First-principles data

At the DFT-LDA level, orthorhombic TiSiO4 (titanium orthosilicate) (Cmmm) shows a lattice parameter along the a axis of 6.194 angstrom, a unit-cell edge length b of 6.242 angstrom, a unit-cell parameter c of 2.770 angstrom, a mass per unit volume of 4.340 g/cm3, a mean distance to the closest neighbouring atom of 1.813 angstrom and a shortest Si–neighbor distance in the first coordination shell of 1.793 angstrom.
At the r²SCAN level, rhombohedral MoWTaN3 (R3) shows a lattice parameter along the a axis of 5.017 angstrom, a unit-cell parameter c of 8.587 angstrom, a mass per unit volume of 13.38 g/cm3, a mean distance to the closest neighbouring atom of 2.192 angstrom, a shortest W–neighbor distance in the first coordination shell of 2.187 angstrom and a distance from W to its farthest first-shell neighbor of 2.208 angstrom.
According to GGA-PBEsol, In5Cl9 (R-3c) (at 6 GPa) has a lattice parameter along the a axis of 11.62 angstrom, a unit-cell parameter c of 15.98 angstrom, a mass per unit volume of 4.759 g/cm3, a mean distance to the closest neighbouring atom of 2.588 angstrom, a shortest In–neighbor distance in the first coordination shell of 2.387 angstrom and a distance from In to its farthest first-shell neighbor of 3.260 angstrom. Experimentally, In5Cl9 (R-3c) at ambient pressure has a = 12.343, c = 17.831 Å (diffraction).
At the GGA-PBE level, rhombohedral Ni2PtTeO6 (R3) (uniaxially strained by -0.8% along [11-20]) shows a lattice parameter along the a axis of 5.347 angstrom, a unit-cell parameter c of 14.06 angstrom, a mass per unit volume of 7.716 g/cm3, a mean distance to the closest neighbouring atom of 2.065 angstrom, a shortest Ni–neighbor distance in the first coordination shell of 2.051 angstrom and a distance from Ni to its farthest first-shell neighbor of 2.154 angstrom.
According to GGA-PBE, monoclinic ZnCdMg2Se4 (Pm) (uniaxially strained by +1% along [100]) has a lattice parameter along the a axis of 6.981 angstrom, a unit-cell edge length b of 4.216 angstrom, a unit-cell parameter c of 7.302 angstrom, a mass per unit volume of 4.190 g/cm3, a mean distance to the closest neighbouring atom of 2.556 angstrom and a shortest Se–neighbor distance in the first coordination shell of 2.499 angstrom.
According to PBE+D3(BJ), VBrCl (Cm) (at 2 GPa) has a lattice parameter along the a axis of 5.931 angstrom, a unit-cell edge length b of 3.634 angstrom, a unit-cell parameter c of 5.792 angstrom, a mass per unit volume of 4.426 g/cm3, a mean distance to the closest neighbouring atom of 2.488 angstrom and a shortest Cl–neighbor distance in the first coordination shell of 2.453 angstrom.
According to GGA-PBE, NaGdO2 (I41/amd) has a lattice parameter along the a axis of 4.677 angstrom, a unit-cell parameter c of 10.63 angstrom, a mass per unit volume of 6.061 g/cm3 and a mean distance to the closest neighbouring atom of 2.342 angstrom. Experiment gives NaGdO2 (I41/amd) a = 4.66, c = 10.53 Å (α-LiFeO2 type).
At the GGA-PBE level, Ge3Si3N8 (P-6) (+1.2% biaxial strain in the (0001) plane) shows a lattice parameter along the a axis of 7.980 angstrom, a unit-cell parameter c of 3.001 angstrom, a mass per unit volume of 4.155 g/cm3, a mean distance to the closest neighbouring atom of 1.785 angstrom, a shortest N–neighbor distance in the first coordination shell of 1.756 angstrom and a distance from N to its farthest first-shell neighbor of 1.886 angstrom.
At the GGA-PBEsol level, Al5BN6 (R3) shows a lattice parameter along the a axis of 5.244 angstrom, a unit-cell parameter c of 14.52 angstrom, a mass per unit volume of 3.310 g/cm3, a mean distance to the closest neighbouring atom of 1.760 angstrom, a shortest B–neighbor distance in the first coordination shell of 1.642 angstrom and a distance from B to its farthest first-shell neighbor of 1.649 angstrom.
At the DFT-LDA level, a sheet of MoSSe shows a lattice parameter along the a axis of 3.177 angstrom, a mean distance to the closest neighbouring atom of 2.418 angstrom and a thickness excluding van der Waals radii of 3.207 angstrom.
According to GGA-PBEsol, orthorhombic Au2CaBaSi2 (Pmm2) (uniaxially strained by -4.5% along [001]) has a lattice parameter along the a axis of 4.317 angstrom, a unit-cell edge length b of 4.703 angstrom, a unit-cell parameter c of 7.103 angstrom, a mass per unit volume of 7.225 g/cm3, a mean distance to the closest neighbouring atom of 2.696 angstrom and a shortest Ca–neighbor distance in the first coordination shell of 3.264 angstrom.
According to r²SCAN, TaNb2W3C5 (Cm) (+2% biaxial strain in the (010) plane) has a lattice parameter along the a axis of 5.527 angstrom, a unit-cell edge length b of 9.280 angstrom, a unit-cell parameter c of 5.476 angstrom, a mass per unit volume of 12.33 g/cm3, a mean distance to the closest neighbouring atom of 2.119 angstrom and a shortest C–neighbor distance in the first coordination shell of 2.066 angstrom.
According to GGA-PBEsol, CrNbCSi (R3m) has a lattice parameter along the a axis of 2.969 angstrom, a unit-cell parameter c of 19.16 angstrom, a mass per unit volume of 6.300 g/cm3, a mean distance to the closest neighbouring atom of 2.163 angstrom, a shortest C–neighbor distance in the first coordination shell of 1.944 angstrom and a distance from C to its farthest first-shell neighbor of 2.167 angstrom.
According to GGA-PBE, rhombohedral GaAlSc2O6 (R3) ((0001) in-plane biaxial strain of +2.4%) has a lattice parameter along the a axis of 5.289 angstrom, a unit-cell parameter c of 13.43 angstrom, a mass per unit volume of 4.327 g/cm3, a mean distance to the closest neighbouring atom of 1.979 angstrom, a shortest O–neighbor distance in the first coordination shell of 1.919 angstrom and a distance from O to its farthest first-shell neighbor of 2.212 angstrom.
At the PBE+U level, tetragonal TlNi2Eu2 (P4/mbm) shows a lattice parameter along the a axis of 7.412 angstrom and a unit-cell parameter c of 4.230 angstrom.
According to r2SCAN+rVV10, orthorhombic ordered Ge0.25Si0.75C (Pmm2) (at 2 GPa) has a lattice parameter along the a axis of 2.589 angstrom, a unit-cell edge length b of 2.834 angstrom, a unit-cell parameter c of 12.06 angstrom, a mass per unit volume of 3.845 g/cm3, a mean distance to the closest neighbouring atom of 1.864 angstrom and a shortest C–neighbor distance in the first coordination shell of 1.551 angstrom.
At the GGA-PBE level, tetragonal ZrHf2CN2 (I4/mmm) ((001) in-plane biaxial strain of -0.8%) shows a lattice parameter along the a axis of 3.219 angstrom, a unit-cell parameter c of 13.91 angstrom, a mass per unit volume of 11.25 g/cm3, a mean distance to the closest neighbouring atom of 2.274 angstrom, a shortest C–neighbor distance in the first coordination shell of 2.270 angstrom and a distance from C to its farthest first-shell neighbor of 2.276 angstrom.
At the GGA-PBEsol level, Mg2OsH6 (Fm-3m) (-1% biaxial strain in the (111) plane) shows a lattice parameter along the a axis of 6.581 angstrom, a mass per unit volume of 5.707 g/cm3, a mean distance to the closest neighbouring atom of 1.832 angstrom, a shortest H–neighbor distance in the first coordination shell of 1.694 angstrom, a distance from H to its farthest first-shell neighbor of 1.694 angstrom and an out-of-plane strain ε⊥ for the (111) orientation of 0.560 %. In the lab, unstrained Mg2OsH6 (K2PtCl6 type, Fm-3m) shows a = 6.683 Å (powder, X-ray and neutron diffraction).
At the r2SCAN+D3(BJ) level, Mo4SSeTe6 (Pm) (+0.5% uniaxial strain along [010]) shows a lattice parameter along the a axis of 5.981 angstrom, a unit-cell edge length b of 3.474 angstrom, a unit-cell parameter c of 13.73 angstrom, a mass per unit volume of 7.338 g/cm3, a mean distance to the closest neighbouring atom of 2.627 angstrom and a shortest Mo–neighbor distance in the first coordination shell of 2.430 angstrom.
At the GGA-PBE level, InGaAsBi (Pmm2) (+1.2% biaxial strain in the (100) plane) shows a lattice parameter along the a axis of 4.360 angstrom, a unit-cell edge length b of 4.527 angstrom, a unit-cell parameter c of 6.459 angstrom, a mass per unit volume of 6.100 g/cm3, a mean distance to the closest neighbouring atom of 2.669 angstrom and a shortest As–neighbor distance in the first coordination shell of 2.585 angstrom.
At the GGA-PBE level, Fe2Ni3Cd3Ga2 (Cmcm) shows a lattice parameter along the a axis of 4.072 angstrom, a unit-cell edge length b of 12.40 angstrom and a unit-cell parameter c of 12.25 angstrom.
According to r²SCAN, trigonal AlNbTiC (P-3m1) (ordered P-3m1 structure with 0% unlike-atom pairs) has a lattice parameter along the a axis of 3.079 angstrom, a unit-cell parameter c of 13.86 angstrom, a mass per unit volume of 5.249 g/cm3 and a mean distance to the closest neighbouring atom of 2.329 angstrom.
At the PBE+D3(BJ) level, trigonal ZnPbI4 (P3m1) ((0001) in-plane biaxial strain of +2.4%) shows a lattice parameter along the a axis of 4.324 angstrom, a unit-cell parameter c of 13.75 angstrom, a mass per unit volume of 5.819 g/cm3, a mean distance to the closest neighbouring atom of 3.069 angstrom, a shortest Pb–neighbor distance in the first coordination shell of 3.209 angstrom and a distance from Pb to its farthest first-shell neighbor of 3.210 angstrom.
At the r²SCAN level, alpha-vanadium(V) oxide ((100) in-plane biaxial strain of -1.5%) shows a lattice parameter along the a axis of 3.583 angstrom, a unit-cell edge length b of 11.41 angstrom, a unit-cell parameter c of 4.209 angstrom, a mass per unit volume of 3.509 g/cm3, a mean distance to the closest neighbouring atom of 1.698 angstrom and a shortest O–neighbor distance in the first coordination shell of 1.590 angstrom. Experimentally, V2O5 (Pmmn) has a = 3.571, b = 11.544, c = 4.383 Å (diffraction, on the paper's own axes). Experimentally, unstrained V2O5 (orthorhombic, Pmmn) has a density of 3.36 g/cm³.